First-principles data

1. hafnium zinc aluminum silicide (Hf3ZnAl3Si2) in P-62m: r²SCAN average DOS within approximately ±0.2 eV of the Fermi level 0.496 states/eV per atom
2. titanite-type CaSi2O5: rigid-ion Morse (force field) average volume per atom 10.5 Å^3/atom [measured: volume 10.00 Å³/atom (diffraction)]
3. HInO2 in R3m: PBEsol+D3(BJ) (remark: doubtful) theoretical band gap E_g 2.07 eV [measured: HInO2 (Pmn21): optical gap 3.7 eV (at an unstated temperature, by diffuse reflectance, on a powder)]
4. strontium yttrium sulfide (Sr2YS3) in P-3m1, constrained to the Ca2YS3 lattice: HSEsol theoretical band gap E_g 0.00 eV
5. tungsten molybdenum carbide (W4MoC5) in Amm2: r²SCAN average volume per atom 10.4 Å^3/atom
6. Mo2SnP in Pmn21: GGA-PBEsol ΔH_f -0.23 eV per atom
7. Ca3AlGa2Si2NbO14 in C2, +1% [100] uniaxial strain, lateral dimensions fixed: GGA-PBEsol (remark: without LO-TO splitting) highest optical phonon frequency at Γ 971 cm⁻¹
8. BaAu2Ga2 intermetallic in I4/mmm: GGA-PBEsol average volume per atom 22.4 Å^3/atom
9. Cd4ZnSeTe4 in I-4m2, -2.25% (001) biaxial strain: HSE06 out-of-plane strain ε_⊥ for the (001) orientation 2.805 %
10. tin zirconium chloride (SnZrCl6) in R-3: PET-OMAD-S (machine-learned potential) (remark: without LO-TO splitting) highest optical phonon frequency at Γ 316 cm⁻¹
11. Cu2CdSiS2Se2 in Fmm2, external pressure of 1 GPa: PBEsol+D3 average volume per atom 19.9 Å^3/atom
12. yttrium zirconium nitride (YZr2N3) in P-3m1: PET-OMat-S (machine-learned potential) wavenumber of the lowest-lying optical phonon at the Brillouin zone centre (negative if imaginary) 137.2 cm⁻¹
13. copper scandium aluminum oxide (Cu3ScAl2O6) in C2/m: HSE06 theoretical band gap E_g 3.56 eV
14. B8P5Sb3 in Pm: GGA-PBEsol wavenumber of the lowest-lying optical phonon at the Brillouin zone centre (negative if imaginary) 84.11 cm⁻¹
15. PbGeTe4 in I422, +1% (001) biaxial strain, out-of-plane dimension fixed: HSE06 theoretical band gap E_g 0.00 eV
16. zinc-blende MgSe in F-43m: vdW-DF-C09 average volume per atom 26.7 Å^3/atom
17. rhombohedral Sb, +0.5% (11-20) biaxial strain: PBEsol+SOC theoretical band gap E_g 0.00 eV [measured: unstrained Sb (amorphous): band gap 0.1 eV]
18. HP3-SiS2: SevenNet-0 (machine-learned potential) ΔH_f -0.64 eV per atom [measured: SiS2 (Ibam): formation enthalpy -250 kJ/mol (298 K, thermochemical tables)]
19. In2AlPSb2 in Imm2: HSE06 average volume per atom 29.6 Å^3/atom
20. sodium strontium bromide (Na2SrBr4) in C2/m: HSE06+BSE RI at 589 nm (incl. excitons) 1.856
21. Sn in Fmmm: r²SCAN average volume per atom 27.3 Å^3/atom [measured: Sn (I41/amd): volume 27.05 Å³/atom (diffraction)]
22. AgAlS2 in P3m1, -0.8% biaxial strain in the (11-20) plane: WC theoretical E_g^dir 1.917 eV [measured: unstrained AgAlS2 (chalcopyrite, I-42d): band gap 3.13 eV]
23. low-cristobalite AlPO4 in C2221: HSE06+BSE ground-state direct-exciton binding energy 1.402 eV, RI at 589 nm (incl. excitons) 1.506 [measured: AlPO4 (berlinite, hexagonal, P3121): refractive index 1.529 (at 589 nm)]
24. In4AlP2As3 in R3m: PET-OMat-S (machine-learned potential) elastic stiffness constant C44 26.03 GPa, ν_H 0.269, empirically predicted hardness H_V 4.478 GPa, longitudinal sound speed in the polycrystalline material 4.450 km s⁻¹, v_t (polycrystal) 2.501 km s⁻¹, θ_D from elastic constants 275.9 K